First-principles data

lithium hafnium molybdenum oxide (Li2HfMoO6) in R3 was studied in AM05, where its calculated VBM–CBM gap equals 3.19 eV. W2Nb2Se7Te in P3m1 was studied in DFT (LDA), where its calculated VBM–CBM gap equals 0.00 eV. Within DFT (r2SCAN), Hg2NBr in R3m (at 2 gigapascals) is found to have a calculated VBM–CBM gap of 0.00 eV. B6N5As in P-6m2 (keeping the B6N5P lattice) was studied in r²SCAN+rVV10, where its calculated VBM–CBM gap equals 0.00 eV. Within DFT (LDA), LiSbO2 in P4mm (uniaxial strain ε = +1.6% along [110]) is found to have a calculated VBM–CBM gap of 1.30 eV. Within HSE06@PBE, tantalum iridium sulfide (TaIrS4) in Pmn21 (+1.6% biaxial strain parallel to (001), zero out-of-plane strain) is found to have a calculated VBM–CBM gap of 1.13 eV. Within hybrid DFT (HSE06), Sc2Ge2Te5 in P-3m1 (uniaxial strain ε = -3.6% along [0001]) is found to have a calculated VBM–CBM gap of 0.86 eV. silver chromium sulfide (AgCrS2) in R3m (uniaxial strain ε = +2% along [0001]) was studied in HSE03, where its calculated VBM–CBM gap equals 1.44 eV. In2GaAl2P5 in R3m (+1% biaxial strain in the (10-10) plane) was studied in DFT-PBE, where its calculated VBM–CBM gap equals 1.14 eV. yttrium scandium indium nitride (YSc2In2N5) in Cm (under biaxial strain of +1% in the (001) plane) was studied in r²SCAN+rVV10, where its calculated VBM–CBM gap equals 1.61 eV. Within DFT (LDA), GaB2N2As in Cm (+2.4% biaxial strain parallel to (001), zero out-of-plane strain) is found to have a calculated VBM–CBM gap of 0.58 eV. lanthanum yttrium aluminum oxide (LaYAl2O6) in R32 was studied in DFT (r2SCAN), where its calculated VBM–CBM gap equals 5.07 eV. Cs2GeCl6 in Fm-3m was studied in rSCAN, where its calculated VBM–CBM gap equals 2.55 eV. α-cristobalite-like CO2 was studied in GW (G₀W₀@PBE), where its calculated VBM–CBM gap equals 9.66 eV. ruthenium selenide (RuSe2) in Pnnm (keeping the FeSe2 lattice) was studied in GW (G₀W₀@PBEsol), where its calculated VBM–CBM gap equals 0.72 eV. Experimentally, unstrained RuSe2 (Pa-3) has a band gap of 0.9 eV. W4S3Se5 in Cm (Cm ordering, 40% unlike pairs) was studied in r²SCAN+D3(BJ), where its calculated VBM–CBM gap equals 1.07 eV. Within DFT (r2SCAN), TaSbO5 in I4mm is found to have a calculated VBM–CBM gap of 2.64 eV. Na2H8AsPO10 in Pm (at 3 gigapascals) was studied in DFT-PBEsol, where its calculated VBM–CBM gap equals 4.37 eV. Within GW (G₀W₀@PBE), GeC4Si3 in P3m1 is found to have a calculated VBM–CBM gap of 1.98 eV. zinc-blende GeC in F-43m was studied in HSE06@PBE, where its calculated VBM–CBM gap equals 2.41 eV. ZnGeN2 in R3m was studied in mBJ (remark: doubtful: so small a gap may close between the k-points), where its calculated VBM–CBM gap equals 0.04 eV. Measurements on ZnGeN2 (Pna21) find a band gap of 3.2 eV. Within HSE06@PBE, magnesium zinc oxide (MgZnO2) in Pmn21 is found to have a calculated VBM–CBM gap of 3.66 eV. Experimentally, MgZnO2 (alloy, P63mc) has a band gap of 4.5 eV (film). Within PBE+D3(BJ), MoSeTe in Pm is found to have a calculated VBM–CBM gap of 0.00 eV. NiCu5 intermetallic in C2/m (-2.25% biaxial strain parallel to (001), zero out-of-plane strain) was studied in DFT (LDA), where its calculated VBM–CBM gap equals 0.00 eV. WGeSi in Cmcm was studied in WC, where its calculated VBM–CBM gap equals 0.00 eV. HfTi3O8 in C2/m (-1.6% uniaxial strain along [001]) was studied in HSE06+D3(BJ)-ATM, where its calculated VBM–CBM gap equals 3.42 eV. Within DFT (LDA), Mo4STe7 in P3m1 (+2.25% shear deformation between [1-100] and [11-20]) is found to have a calculated VBM–CBM gap of 0.00 eV. Within GW (G₀W₀@LDA), indium aluminum antimonide (InAl2Sb3) in P3m1 is found to have a calculated VBM–CBM gap of 1.04 eV. cadmium selenide (CdSe) in Fm-3m (uniaxial strain ε = +2.4% along [111]) was studied in SCAN, where its calculated VBM–CBM gap equals 0.00 eV. As measured, unstrained CdSe (P63mc) has a band gap of 1.74 eV (300 K). Within DFT (LDA), Ta3V intermetallic in P2/m (under biaxial strain of +1.6% in the (001) plane) is found to have a calculated VBM–CBM gap of 0.00 eV. lanthanum potassium oxide (LaKO2) in P63/mmc (keeping the SmKO2 lattice) was studied in DFT-PBEsol, where its calculated VBM–CBM gap equals 1.24 eV. scandium indium aluminum nitride (Sc2InAlN4) in R-3m was studied in DFT-PBEsol, where its calculated VBM–CBM gap equals 1.30 eV.